## GeC2N4 in Pn-3m
DFT (PBEsol) results
lowest Γ-point phonon frequency excluding acoustic modes (imaginary reported as negative): -142.1 cm^-1

## Cd3Mg2Se5 in I-4m2, (001) in-plane biaxial strain of -0.5%
PBEsol+D3 results
V/N: 27 Å3/atom

## SnSi2Ge3 in Cm, +1% biaxial strain in the (001) plane
DFT (PBEsol) results
V/N: 24 Å3/atom

## wurtzite SiGe in P63mc, at 6 GPa
PBEsol on HSE06 bands+SOC results
remark: doubtful: the k-mesh, or the interpolation on it, may be too coarse
directionally averaged hole mobility at 300 K: 6923 cm²/Vs
in-plane (ab) hole mobility at 300 K: 8903 cm²/Vs
μh along c at 300 K: 2963 cm²/Vs

## AsNbP3Ta in Cm
DFT (PBEsol) results
lowest Γ-point phonon frequency excluding acoustic modes (imaginary reported as negative): 146.0 cm^-1

## CuPS2Tl2 in I-4m2
r2SCAN meta-GGA results
density: 6.527 g/cc
nearest-neighbor distance averaged over all atoms: 2.460 angstrom
lattice constant a: 4.124 angstrom
unit cell dimension c: 16.98 angstrom
average of the 4 shortest interatomic distances from the Tl site: 2.595 angstrom

## Rh2SnTi in I4/mmm
HSE06 hybrid DFT results
mean density of states in a window of roughly ±0.2 eV centred on EF: 0.112 states/eV per atom

## Br6GaIn2Na in R-3
DD-PBE0 results
calculated bandgap: 2.9 eV

## β-O3Te, (11-20) in-plane biaxial strain of -3%
DFT (PBEsol) results
V/N: 11 Å3/atom
measured: unstrained O3Te (R-3c): volume = 11.27 Å³/atom (diffraction)

## AsB4PSb2 in R3m
DFT (PBEsol) results
effective mass of electrons: 0.32 m_0

## CoGaK2O4 in Pm
HSE06 hybrid DFT results
net magnetic moment μ: 0.0 μB/atom

## Hf3S8Ti in C2/m
PET-OMAD-S (machine-learned potential) results
modulus of rigidity (Hill average): 46.96 GPa
polycrystalline Young's modulus (Hill): 114.8 GPa
νH: 0.222
longitudinal sound speed in the polycrystalline material: 4.830 km s⁻¹
aggregate shear-wave velocity VS: 2.887 km s⁻¹
θD^el: 346.8 K